Simulation summary

We ran DFT-PBE on GeOTi2 in Cmmm (lattice parameters set to Ti2SnO values) and found that its average DOS within approximately ±0.2 eV of the Fermi level is 0.433 states/eV per atom and its average electron speed at the Fermi level is 3.350 10⁵ m/s. We ran DFT-r2SCAN on MnFe2 in Fmmm (-1.5% biaxial strain in the (001) plane) and found that its magnetic moment is 1.81 Bohr magnetons per atom. We ran PBE+rVV10L on CoNi3Ge2Si2 in Pm and found that its average DOS within approximately ±0.2 eV of the Fermi level is 0.280 states/eV per atom. When ordered SrHf0.5Zr0.5O3 in Amm2 (12 GPa) is calculated with DFT-PBE, the a-axis lattice constant is 8.133 Å, the b-axis lattice constant is 5.750 Å, the cell length c is 5.752 Å, the theoretical density is 6.679 g/cm^3, the mean distance to the closest neighbouring atom is 2.177 Å and the shortest Zr–neighbor distance in the first coordination shell is 2.020 Å. In the lab, unstrained CdSe (P63mc) shows a volume of 28.05 Å³/atom (diffraction). When cadmoselite (CdSe) (biaxially strained by +0.8% in the (0001) plane) is calculated with PW91, the volume is 29.5 Å³ per atom. As measured, SrO (NaCl type, Fm-3m) has a band gap of 6.0 eV (approximate). We ran PBE+D4 on the strontium oxide SrO in P4/nmm and found that its calculated Eg is 2.81 eV. When ordered GaP0.4As0.4Sb0.2 in I-4m2 is calculated with DFT-PBEsol, the hole effective mass (harmonic mean over directions) is 0.101 m_0, the isotropic shear modulus μ (Hill approximation) is 43.15 GPa, the Young's modulus (Voigt–Reuss–Hill average) is 107.5 GPa, the single-crystal elastic constant C11 is 136.8 GPa and the single-crystal elastic constant C12 is 24.54 GPa. When GaAlN2O8 in C2 (+1.6% biaxial strain in the (001) plane, other dimensions held) is calculated with HSE06@PBE, the calculated min. direct gap is 6.162 eV.